Simulation summary

* AuTaBr₆ (gold tantalum bromide) (R-3, No. 148): HSE06 computed band gap 1.7 eV
* Hf₄N₃ (hafnium nitride) (C2/m, No. 12), -2% isotropic strain within the (001) plane: SG4 volume 13 Å³/atom
* FeSi-type chromium monosilicide, +3% isotropic strain within the (111) plane: r2SCAN (remark: doubtful) energy relative to the unstrained cell 26.99 meV/atom
* ordered Sn₀.₅Ge₀.₂₅Si₀.₂₅ (P-6m2, No. 187): r2SCAN (remark: doubtful: the gap is so narrow that the bands may be crossed or inverted) computed smallest direct gap 0.084 eV
* Fe₂Sb₃ (iron antimonide) (R-3c, No. 167): PBEsol volume 19 Å³/atom
* PdAuIn intermetallic (Imma, No. 74): PBEsol energy of formation -0.3 eV/atom
* C₁₀H₂CuF₁₂O₄ (P-1, No. 2), pressure: 2 GPa: rVV10 net moment 0.0 μB/atom
* Pb₃Zn₅S₆Te₂ (P3m1, No. 156): PBEsol computed band gap 0.0 eV
* ordered Si₀.₅Sn₀.₂₅Ge₀.₂₅ (C2/m, No. 12): LAK (remark: doubtful: a label or description may not fit the structure that was computed) computed band gap 0.0 eV
* ordered SnS₀.₂SeTe₀.₈ (P3m1, No. 156), +2% biaxial (0001) strain at constant perpendicular cell length: r²SCAN+D3(BJ) mean distance to the nearest neighbour 2.808 Å, shortest distance from Te to its first shell of neighbours 2.910 Å, longest distance from Te to its first shell of neighbours 2.927 Å
* C₂₆H₁₂Se₈ (P-1, No. 2): DD-RSH-CAM computed smallest direct gap 2.964 eV
* mercuric oxide (P3₂21, No. 154), +1.5% isotropic strain within the (10-10) plane: rev-vdW-DF2 volume 17 Å³/atom; vs expt.: unstrained HgO (Imm2): volume = 16.13 Å³/atom (diffraction)
* BaAl₂ZrO₆ (barium aluminum zirconium oxide) (P4/mmm, No. 123), pressure: 5 GPa: r2SCAN change in volume -2.263 %
* Ga4Al3P4As3 (R3m): HSE06 computed smallest direct gap 2.098 eV
* ordered Sn₀.₅Ge₀.₅Pb₂ (Cm, No. 8), pressure: 2 GPa: LDA computed band gap 0.0 eV
* NaLiGeTeO₆ (R3, No. 146), +1% isotropic strain within the (0001) plane: evGW0@r²SCAN computed smallest direct gap 6.591 eV
* CaCu₂O₃ (calcium copper oxide) (Pmmn, No. 59), -3% uniaxial deformation along [100]: HSE06 volume 12 Å³/atom
* FeCo2Sn (P4/mmm), +1.6% biaxial strain in the (001) plane: LDA net moment 1.3 μB/atom; vs expt.: FeCo2Sn (Fm-3m): saturation moment per atom = 1.295 μB (film, 5 K, magnetometry)
* GdSF (P4/nmm): B3PW91 net moment 2.3 μB/atom
* MoCu₃ intermetallic (Pm-3n, No. 223): PBEsol density of states within about 0.2 eV of the Fermi level 0.724 states/eV per atom, spin polarisation near the Fermi level -19.00 %, largest spin moment on one atom 1.757 μB, energy relative to the Pmmn structure 226.9 meV/atom
* Zr₂Ta₃Cr intermetallic (R-3m, No. 166), -1.2% uniaxial deformation along [1-100]: PBEsol volume 18 Å³/atom
* C₂₀H₁₂N₄NiS₈ (P-1, No. 2), pressure: 3 GPa: LDA net moment 0.0 μB/atom
* IrRu₈ intermetallic (I4/mmm, No. 139): r2SCAN density 13.56 g/cm³, mean distance to the nearest neighbour 2.668 Å, lattice constant a 8.041 Å, lattice constant c 3.792 Å, mean distance from the Ru site to its 12 nearest neighbours 2.680 Å
* MgTaCu₄ intermetallic (F-43m, No. 216), +1.5% isotropic strain within the (001) plane: PET-MAD-S 1.6 (machine-learned potential) volume 14 Å³/atom
* Fe₄CoPd₂Ni intermetallic (I4/mmm, No. 139), +2.4% biaxial (001) strain at constant perpendicular cell length: PBEsol mean distance to the nearest neighbour 2.602 Å, shortest distance from Pd to its first shell of neighbours 2.602 Å, longest distance from Pd to its first shell of neighbours 2.636 Å
* Sr₂MgPd₄Sb₃ (strontium magnesium palladium antimonide) (P-4m2, No. 115), +3.6% isotropic strain within the (100) plane: SCAN density of states within about 0.2 eV of the Fermi level 0.442 states/eV per atom
* TiBr₂Cl (Ama2, No. 40): rVV10 density of states within about 0.2 eV of the Fermi level 0.953 states/eV per atom, spin polarisation near the Fermi level 59.76 %, largest spin moment on one atom 0.202 μB
* TiMo3Se2Te6 (P3m1): rev-vdW-DF2 density of states within about 0.4 eV of the Fermi level 0.335 states/eV per atom
* TiV3Mn4 (Pmmm): r2SCAN (remark: doubtful) net moment 0.1 μB/atom
* FeCo3B4 (Pm), -0.75% uniaxial strain along [010]: PBEsol+DMFT largest lasting moment of a d shell in the paramagnet 0.568 μB, largest instantaneous moment of a d shell 1.767 μB, mass enhancement of the quasiparticles 1.625
* TaW2Ga (Ama2): SevenNet-0 (machine-learned potential) (remark: without LO-TO splitting) top optical phonon 222 cm-1
* SiIn (I-4m2, No. 119): PET-OMat-S (machine-learned potential) volume 22 Å³/atom